Simulation summary

formula & space group & system & theory & result & observed \\
\hline
cubic lutetium dihydride & - & (111) biaxial strain, ε = -0.5% & PBE & density of states within about 0.2 eV of the Fermi level 0.190 states/eV per atom; mean Fermi velocity 7.241 10⁵ m/s; energy relative to the unstrained cell 0.342 meV/atom; mean in-plane stress, positive in tension -1.129 GPa & - \\
Ag3Sb & Pm-3m & at 15 GPa & revTPSS & theoretical band gap 0.0 eV & Ag3Sb (phase not stated) at ambient pressure: band gap 0 eV (metallic, no gap) \\
ordered Sn₀.₅Ge₀.₅ & P6₃mc & - & PBEsol & density 5.576 g/cm³; mean distance to the nearest neighbour 2.642 Å; lattice constant a 4.309 Å; lattice constant c 7.088 Å; shortest distance from Sn to another atom 2.642 Å & - \\
1T-palladium ditelluride & - & (0001) biaxial strain, ε = -2% & PBE & lowest optical phonon at the zone centre (negative if imaginary) 80.82 cm⁻¹ & - \\
WV₂MoO₁₀ & P4̄ & ε_[100] = -1%, uniaxial & r2SCAN & largest spin moment on one atom 0.978 μB; energy relative to the unstrained cell 0.474 meV/atom; uniaxial stress, positive in tension -1.062 GPa & - \\
Cu₂InAlO₅ & P6₃/mmc & - & MACE-MPA-0 (machine-learned potential) & lowest optical phonon at the zone centre (negative if imaginary) 29.23 cm⁻¹ & - \\
Ba2AlTaO6 & P4/mmm & -2% biaxial strain in the (001) plane & MACE-MPA-0 (machine-learned potential) & energy relative to the unstrained cell 9.759 meV/atom; mean in-plane stress, positive in tension -5.994 GPa & - \\
CoPdPt₂Ge₂Si₂ & I4mm & (001) biaxial strain, ε = +0.5% & PBEsol & lattice constant a 4.800 Å; lattice constant c 9.873 Å; density 11.05 g/cm³; mean distance to the nearest neighbour 2.408 Å; shortest distance from Co to its first shell of neighbours 2.282 Å; longest distance from Co to its first shell of neighbours 2.519 Å & - \\
Ba₂LaSbO₆ & C2/m & - & MACE-MPA-0+D3(BJ) (machine-learned potential) & formation energy -2.9 eV/atom & - \\
Co2Ni2Al3 & R-3m & - & r2SCAN & density of states within about 0.2 eV of the Fermi level 0.771 states/eV per atom; spin polarisation near the Fermi level -53.12 %; largest spin moment on one atom 1.630 μB & - \\
SnGeSi₁₀ & Cm & [001], [010] shear strain component = +2.25% & PBE & theoretical band gap 0.2 eV & - \\
TiWNi₂Si₄ & P2/m & at p = 8 GPa & PET-OMat-S (machine-learned potential) & volume 13 Å³/atom & - \\
GeSi₂N₄ & R3m & - & AM05 & theoretical smallest direct gap 2.516 eV & - \\
ZrS₂ (zirconium disulfide) & - & two-dimensional crystal, uniaxial strain εyy = +2.4%, y in-plane and ⊥ shortest lattice vector & HSE06@PBE & electron affinity 4.8 eV & - \\
zinc blende scandium nitride & F4̄3m & - & PBEsol & volume 14 Å³/atom & ScN (Fm-3m): volume 11.39 Å³/atom (diffraction) \\
PbSnSSe & Pm & (001) biaxial strain, ε = -1% & LDA & hole mass (harmonic mean over directions) 0.322 m_e & - \\